ScAlN₂ (space group P4/nmm, #129) was studied in DFT-PBEsol, where its formation energy equals -1.6 eV per atom.

LaIrSi₃ (space group I4mm, #107) was studied in DFT (LDA), where its DOS within ~0.2 eV of E_F equals 0.324 states/eV per atom.

Within DFT-PBE, TiSiC₂ (space group P3m1, #156) is found to have a formation energy of -0.1 eV per atom.

B2 RhIn was studied in revPBE, where its DOS within ~0.2 eV of E_F equals 0.607 states/eV per atom and its mean carrier speed at the Fermi energy equals 3.888 10⁵ m/s.

O3-NaTiO₂ was studied in DFT-PBEsol, where its Debye temperature from elastic wave velocities equals 699.2 K.

HfIr3 (space group Pm-3m) (+2.4% biaxial strain in the (001) plane, other dimensions held) was studied in DFT-PBEsol, where its electrical resistivity at 300 K equals 13 μΩ cm.

In the lab, LaCl3 (P63/m) shows a band gap of 7.0 eV. LaCl₃ (lanthanum chloride) (space group Fm-3m, #225) was studied in HSEsol, where its computed electronic band gap equals 3.7 eV.

TiWMoAl (space group F-43m, #216) was studied in DFT-PBE, where its DOS within ~0.2 eV of E_F equals 1.019 states/eV per atom and its mean carrier speed at the Fermi energy equals 2.533 10⁵ m/s.